Simulation summary

- Rh (space group P63/mmc), +2% biaxial strain in the (0001) plane: HSE03 calculated E_gap 0.00 eV [experiment: unstrained Rh (Fm-3m): band gap = 0 eV (a metal, no gap)]
- BaSrCuZn (space group R3m), at the lattice parameters of BaSrPtZn: HSE06 calculated E_gap 0.00 eV
- LiF (lithium fluoride), -0.8% (110) biaxial strain: DD-r2SCANH calculated E_gap 15.63 eV [experiment: unstrained LiF (Fm-3m): optical gap = 12.61 eV (at an unstated temperature)]
- InAl2GaAs2Sb2 (space group Pm): r2SCAN calculated E_gap 0.40 eV